{"compound": "rutile MnF2", "space_group": "P42/mnm", "method": "revPBE", "remark": "without LO-TO splitting", "highest optical phonon frequency at Γ [cm-1]": 421, "experimental value": "highest zone-centre phonon 476 cm⁻¹ (rutile, single crystal, 298 K, B2g, highest Raman-active mode; infrared modes not listed, Raman scattering)"}
{"compound": "roquesite (CuInS2)", "method": "PBEsol, harmonic, on the crystal relaxed again in that", "remark": "without LO-TO splitting", "highest optical phonon frequency at Γ [cm-1]": 320, "experimental value": "highest zone-centre phonon 328 cm⁻¹ (infrared spectroscopy)"}